First-principles data

crystal & symmetry & system & theory & result & experiment \\
\hline
ordered ZnS$_{0.5}$Se$_{0.5}$ & R3m & - & GGA-PBEsol & a-axis lattice constant 3.887 Å; unit-cell parameter c 19.06 Å & - \\
NaAlSi & P4/nmm & - & r²SCAN & a-axis lattice constant 4.107 Å; unit-cell parameter c 7.304 Å & a = 4.119, c = 7.362 Å (polycrystal) \\
NaLaO$_2$ & I4$_1$/amd & - & GGA-PBE & a-axis lattice constant 4.817 Å; unit-cell parameter c 11.54 Å & a = 4.8, c = 11.29 Å (α-LiFeO2 type) \\
beta-AuSe & - & - & PBE+D3(BJ) & a-axis lattice constant 7.824 Å; unit-cell parameter b 3.744 Å; unit-cell parameter c 6.466 Å & a = 8.355, b = 3.663, c = 6.262 Å (X-ray diffraction, on the paper's own axes) \\
MgMnTe$_2$ & P3m1 & - & GGA-PBEsol & a-axis lattice constant 4.508 Å; unit-cell parameter c 21.87 Å & - \\
rhombohedral KNbO$_3$ & R3m & - & GGA-PBEsol & a-axis lattice constant 5.658 Å; unit-cell parameter c 6.949 Å & - \\
alpha-cristobalite SiO$_2$ & P4$_1$2$_1$2 & - & GGA-PBE & a-axis lattice constant 5.091 Å; unit-cell parameter c 7.110 Å & a = 4.97, c = 6.92 Å (α cristobalite) \\
ZrSnS$_2$Se$_2$ & P2/m & P$_{\mathrm{Se}}$, 25% P-doped & PBE+D3(BJ) & a-axis lattice constant 5.644 Å; unit-cell parameter b 3.703 Å; unit-cell parameter c 6.651 Å; avg. dopant–NN distance (3 neighbors) 2.607 Å; relative change in volume per atom -3.392 % & - \\
Ta$_2$NbC$_2$ & R$\bar{3}$m & Hf$_{\mathrm{Ta}}$, 1 in every 14 substituted & GGA-PBE & a-axis lattice constant 3.163 Å; unit-cell parameter c 22.48 Å; avg. dopant–NN distance (3 neighbors) 2.226 Å; relative change in volume per atom 0.667 % & - \\
Zn2PBr & P3m1 & - & r²SCAN+D3(BJ) & a-axis lattice constant 3.964 Å; unit-cell parameter c 6.844 Å; crystallographic density D$_x$ 4.309 g/cm³; average nearest-neighbour interatomic distance 2.350 Å; mean interlayer d-spacing 6.844 Å & - \\
Hf$_2$ZrS$_6$ & P$\bar{3}$m1 & As$_{\mathrm{S}}$ (site 1 of 3), 1 in every 24 substituted & r²SCAN+D3(BJ) & a-axis lattice constant 3.642 Å; unit-cell parameter c 17.56 Å; avg. dopant–NN distance (3 neighbors) 2.695 Å; relative change in volume per atom -0.295 % & - \\
WTiSi$_2$ & P$\bar{6}$m2 & Mo$_{\mathrm{W}}$, 1 in every 9 substituted & GGA-PBE & a-axis lattice constant 2.963 Å; unit-cell parameter c 7.888 Å; avg. dopant–NN distance (6 neighbors) 2.568 Å; relative change in volume per atom -0.016 % & - \\
YInGa$_2$N$_4$ & I$\bar{4}$ & Pb$_{\mathrm{Y}}$, 1 in every 4 substituted & r²SCAN & a-axis lattice constant 4.884 Å; unit-cell parameter c 9.383 Å; avg. dopant–NN distance (4 neighbors) 2.300 Å; relative change in volume per atom 0.590 % & - \\
ordered Ga$_{0.5}$Al$_{0.5}$N & P3m1 & - & GGA-PBE & a-axis lattice constant 3.172 Å; unit-cell parameter c 20.56 Å & - \\
cubic perovskite BaMoO3 & Pm-3m & N substituting for O, 8.33% N & r²SCAN & a-axis lattice constant 4.042 Å; avg. dopant–NN distance (2 neighbors) 1.895 Å; relative change in volume per atom 0.031 % & - \\
C15 TaV$_2$ & Fd$\bar{3}$m & - & GGA-PBEsol & a-axis lattice constant 7.047 Å & a = 7.16 Å (diffraction) \\
Ta$_3$VO$_{10}$ & Amm2 & N$_{\mathrm{O}}$ (site 2 of 6), 5% N-doped & GGA-PBEsol & a-axis lattice constant 7.066 Å; unit-cell parameter b 7.057 Å; unit-cell parameter c 9.331 Å; avg. dopant–NN distance (2 neighbors) 1.952 Å; relative change in volume per atom 1.572 % & - \\
Na$_2$MoO$_4$ & Fd$\bar{3}$m & W$_{\mathrm{Mo}}$, 1 in every 4 substituted & r²SCAN & a-axis lattice constant 9.073 Å; avg. dopant–NN distance (4 neighbors) 1.784 Å; relative change in volume per atom 0.182 % & - \\
hcp Co & P6$_3$/mmc & Mn$_{\mathrm{Co}}$, 1 in every 36 substituted & GGA-PBEsol & a-axis lattice constant 2.459 Å; unit-cell parameter c 3.978 Å; avg. dopant–NN distance (12 neighbors) 2.469 Å; relative change in volume per atom 0.298 % & - \\
NaLaAg$_2$Zn$_2$ & Cm & - & GGA-PBEsol & a-axis lattice constant 10.40 Å; unit-cell parameter b 4.668 Å; unit-cell parameter c 7.244 Å; crystallographic density D$_x$ 6.601 g/cm³; average nearest-neighbour interatomic distance 2.770 Å; lattice parameter β (conventional cell) 133.3 degrees & - \\
Mo4Te3S5 & P1 & - & r²SCAN+D3(BJ) & a-axis lattice constant 3.299 Å; unit-cell parameter b 5.663 Å; unit-cell parameter c 13.60 Å & - \\
TlSbSn$_2$O$_6$ & Amm2 & - & GGA-PBEsol & a-axis lattice constant 8.125 Å; unit-cell parameter b 5.761 Å; unit-cell parameter c 5.890 Å; crystallographic density D$_x$ 7.946 g/cm³; average nearest-neighbour interatomic distance 2.102 Å; shortest interatomic distance 2.013 Å & - \\
ordered In$_{0.5}$GaAl$_{0.5}$O$_3$ & R3 & - & LDA & a-axis lattice constant 5.027 Å; unit-cell parameter c 13.46 Å & - \\
TaTiW$_2$ & P2/m & Bi$_{\mathrm{W}}$, 6.25% Bi-doped & GGA-PBEsol & a-axis lattice constant 2.787 Å; unit-cell parameter b 4.490 Å; unit-cell parameter c 5.299 Å; avg. dopant–NN distance (14 neighbors) 3.019 Å; relative change in volume per atom 1.576 % & - \\